formula  symmetry  case  measured  theory  remark  result
NiLi2Sr  #63  -  -  HSE06  without LO-TO splitting  highest zone-center phonon 361 cm-1
Lu3NbO7  Cmcm  -  -  HLE16  -  hole mass (harmonic mean over directions) 2.544 m_e
NaBaAgHfS4  I-4  -  -  TASK  -  calculated band gap 2.88 eV
Ga3In5P4As4  #160  -  -  r²SCAN  -  hole mass (harmonic mean over directions) 0.135 m_e
CoCuNdP2  #119  -  -  HSE06  -  calculated band gap 0.00 eV
Ag3Fe2NiIr  #8  -  -  HSE12  -  density of states within about 0.2 eV of the Fermi level 0.258 states/eV per atom; spin polarisation near the Fermi level -19.15 %; largest spin moment on one atom 3.569 μB
InRh2Np2  #127  -  -  rVV10  -  volume 21.7 Å³/atom
PdFeSb  #129  uudd state  -  GGA-PBEsol  -  magnetic moment 0.00 μB/atom
Ni12Fe3Mn  #123  uniaxially strained by +1% along [110]  -  r²SCAN  -  volume 11.0 Å³/atom
PtZn2Ge  P63/mmc  -  -  GGA-PBEsol  -  formation energy -0.27 eV/atom
LaGaO3  Pm-3m  -  LaGaO3 (Pnma): volume 11.78 Å³/atom (diffraction)  GGA-PBEsol  -  volume 11.6 Å³/atom
WMoO6  P3m1  -  -  mBEEF  doubtful: it includes the strain energy of another functional's geometry  formation energy -2.20 eV/atom
Pb2KRbAs2  #156  -  -  r²SCAN  -  calculated smallest direct gap 0.758 eV
LiCsTeBr4Cl2  #5  2 GPa  -  HSE06  -  electron effective mass 0.98 m_e
Zn6CAs2  #162  10 GPa  -  vdW-DF-cx  -  density of states within about 0.2 eV of the Fermi level 0.172 states/eV per atom
GaPt2PdSc4  #166  -  -  LDA  doubtful: it includes the strain energy of another functional's geometry  formation energy -1.00 eV/atom
Ta3V2TiGe3  #38  under +4.5% shear between [001] and [100]  -  GGA-PBEsol  -  mean distance to the nearest neighbour 2.532 Å; shortest distance from Ti to its first shell of neighbours 2.460 Å; longest distance from Ti to its first shell of neighbours 3.020 Å
SnFeLaN  #129  antiferromagnetic order between adjacent (110) planes  -  r²SCAN  -  density 7.243 g/cm³; mean distance to the nearest neighbour 2.312 Å
InAl4P2Sb3  #44  +1.5% strain along [001], no Poisson relaxation  -  r²SCAN  -  hole mass (harmonic mean over directions) 0.228 m_e; energy relative to the unstrained cell 1.770 meV/atom; uniaxial stress, positive in tension 1.423 GPa
Ti4PbC2Se  P-6m2  -  -  RPA@r2SCAN  -  formation energy -0.91 eV/atom
NaSr3Ta2O9  P-3m1  -  -  GGA-PBEsol  -  lowest optical phonon at the zone centre (negative if imaginary) -139.5 cm⁻¹
MnTiO4  #14  under biaxial strain of -1% in the (001) plane  -  r²SCAN  -  volume 9.7 Å³/atom
Fe2Co5Ni  I4/mmm  -3% uniaxial strain along [001], other dimensions held  -  LDA  -  calculated band gap 0.00 eV
AlRu2Nb  #123  under biaxial strain of -1.5% in the (100) plane  -  rSCAN  -  calculated band gap 0.00 eV
CrHf4C2Te  #187  -  -  GGA-PBEsol  -  density of states within about 0.2 eV of the Fermi level 0.393 states/eV per atom; spin polarisation near the Fermi level 20.35 %; largest spin moment on one atom 2.468 μB
CaLaPd2As2  P-3m1  on the lattice of BaLaPd2As2  -  HSE06  -  density of states within about 0.2 eV of the Fermi level 0.189 states/eV per atom
ZnMg5Se3Te3  #156  under biaxial strain of -0.75% in the (11-20) plane  -  HSE06  -  lattice constant a 4.338 Å; lattice constant c 21.11 Å; density 3.865 g/cm³; mean distance to the nearest neighbour 2.595 Å; shortest distance from Zn to its first shell of neighbours 2.471 Å; longest distance from Zn to its first shell of neighbours 2.670 Å
Zn3Cd2Se3Te2  #160  2 GPa  -  GGA-PBEsol  -  volume 26.0 Å³/atom
In2Si2P3Br3  -  sheet, on the lattice of Al2Si2P3Br3  -  mTASK  -  calculated smallest direct gap 2.581 eV
GaIn5N5As  #8  -  -  HSE06  -  density of states within about 0.4 eV of the Fermi level 0.048 states/eV per atom
GaNi6Mn  #187  -  -  optB88-vdW  doubtful: it includes the strain energy of another functional's geometry  formation energy -0.14 eV/atom
Al2TeSe  #187  -  -  MACE-MPA-0+D3(BJ) (machine-learned potential)  -  bulk modulus 28 GPa